Simulation summary

1. Co4NiSi10 in Immm: DFT-PBEsol electronic density of states near the Fermi level (within about 0.4 eV) 0.294 states/eV per atom
2. ordered Rb₀.₈Li₀.₂F in R3̄m: WC calculated VBM–CBM gap 5.7 eV
3. ordered Ta₁.₅Nb₁.₅Ga in Pmm2, -1% uniaxial deformation along [100]: PET-OMAD-S (machine-learned potential) ΔE vs. the undeformed cell 1.356 meV atom⁻¹, uniaxial stress σ (positive in tension) -2.571 GPa
4. InGaAl2N4 in Pm, +0.75% biaxial strain in the (010) plane: DFT-PBEsol mean atomic volume 12 Å³ per atom
5. cubic lanthanum aluminium oxide: DFT-HSE06 calculated minimum direct energy gap 4.989 eV; vs measured: LaAlO3 (perovskite, R-3c): band gap = 5.6 eV
6. Ru2Nb3N5 in R-3m: DFT-r2SCAN mean atomic volume 10 Å³ per atom
7. Ba₄OBr₆ in P6₃mc, -1.5% uniaxial deformation along [0001]: DFT-PBE ΔE vs. the undeformed cell 0.682 meV atom⁻¹, uniaxial stress σ (positive in tension) -0.397 GPa
8. CaCNBi in R3m: DFT-r2SCAN mean atomic volume 25 Å³ per atom
9. ScHfFe₄ in F4̄3m: DFT-PBEsol electronic density of states near the Fermi level (within about 0.2 eV) 0.771 states/eV per atom, DOS spin polarization near E_F 21.25 %, highest spin moment of any atom 1.721 μ_B
10. ordered Sc₀.₄In₀.₂Al₀.₄N in C2/m, biaxial ε_∥ = +1%, (010) plane: PET-OMat-S (machine-learned potential) ΔE vs. the undeformed cell 2.797 meV atom⁻¹, average in-plane normal stress (+ tensile, − compressive) 4.174 GPa
11. Rh in Fm-3m: DFT-PBE bulk modulus B 258 GPa; vs measured: bulk modulus = 282 GPa (298 K)
12. ZrNb2WN4 in Cm: DFT-PBE formation energy from the elements -0.9 eV/atom
13. FeIrNi₂ in Fm3̄m: DFT (LDA) (remark: doubtful: a missing or small moment may come from starting with too little spin, or none) mean atomic volume 11 Å³ per atom
14. Zr2SnPtS8 in C2/m: DFT-PBE calculated VBM–CBM gap 0.6 eV
15. Mn₃Sn₂O₉ in Cc: PBE+U mean atomic volume 14 Å³ per atom
16. ordered W₀.₅Mo₀.₅SSe in P6̄m2, biaxial ε_∥ = +3%, (0001) plane: r²SCAN+rVV10 mean atomic volume 20 Å³ per atom
17. MgZn₂Te₃ in P6₃mc: DFT-r2SCAN mean atomic volume 30 Å³ per atom
18. TaCrC2 in P4/mmm: PET-OMat-S (machine-learned potential) mean atomic volume 10 Å³ per atom
19. Sc₂GaN₃ in Immm, +1.2% uniaxial deformation along [100]: PET-OMat-S (machine-learned potential) (remark: without LO-TO splitting) highest optical phonon frequency at Γ 574 cm^-1
20. rock-salt tantalum(IV) carbide, +1.5% uniaxial deformation along [111]: DFT-PBEsol lattice parameter a 4.453 angstrom, mass density 14.52 g cm⁻³, average nearest-neighbor distance 2.227 angstrom, minimum first-shell coordination distance d_min of C 2.227 angstrom, longest C bond length in the first coordination shell 2.227 angstrom, average lateral strain -0.426 %; vs measured: unstrained TaC (Fm-3m): a = 4.45 Å, density = 14.3 g/cm³ (298 K)
21. tetragonal rutile tin(IV) oxide, biaxially strained by +3% in the (001) plane, cell otherwise fixed: rigid-ion Morse (force field) ΔE vs. the undeformed cell 29.99 meV atom⁻¹, average in-plane normal stress (+ tensile, − compressive) 12.37 GPa
22. ordered W₀.₅Mo₀.₅Se₂ in P6̄m2, biaxial ε_∥ = +3%, (0001) plane: GFN1-xTB (tight binding) lowest optical phonon frequency at Γ (imaginary shown as negative) 17.05 cm^-1
23. Pt2Ni2GeSi3 in Pm, +1.6% biaxial strain in the (001) plane, other dimensions held: DFT-PBEsol average nearest-neighbor distance 2.351 angstrom, minimum first-shell coordination distance d_min of Pt 2.426 angstrom, longest Pt bond length in the first coordination shell 2.954 angstrom
24. AuCu₂AsSe₃S in Cm: PBEsol+D3(BJ) electronic density of states near the Fermi level (within about 0.2 eV) 0.536 states/eV per atom
25. ordered Si₀.₅Ge₀.₅ in Ama2, -1% uniaxial deformation along [010]: Tersoff (force field) lowest optical phonon frequency at Γ (imaginary shown as negative) 125.7 cm^-1
26. K₂SrH₂Br₂ in P4/mmm, same cell size and shape as K₂CaH₂Br₂: AM05+U electron band mass 0.73 m_0
27. KScNb₂O₆ in P4/mmm: DFT-PBE formation energy from the elements -2.4 eV/atom
28. CuBiTe2 in R3m, at 3 GPa: DFT-PBE calculated VBM–CBM gap 0.0 eV
29. Sr3Zr2HfO9 in P4/mmm: SevenNet-l3i5 (machine-learned potential) mean atomic volume 15 Å³ per atom
30. monoclinic InGaO₃: GLLB-SC calculated VBM–CBM gap 3.6 eV; vs measured: band gap = 3.3 eV (β-Ga2O3 type, approximate)
31. chalcopyrite magnesium silicon nitride in I4̄2d, +0.8% uniaxial deformation along [001]: DFT-r2SCAN calculated VBM–CBM gap 4.0 eV; vs measured: unstrained MgSiN2 (wurtzite-type superstructure, orthorhombic, Pna21): band gap = 5.6 eV (powder, X-ray absorption and emission spectroscopy)
32. NaMg₄VO₇ in P6₃mc: DFT-r2SCAN highest spin moment of any atom 0.000 μ_B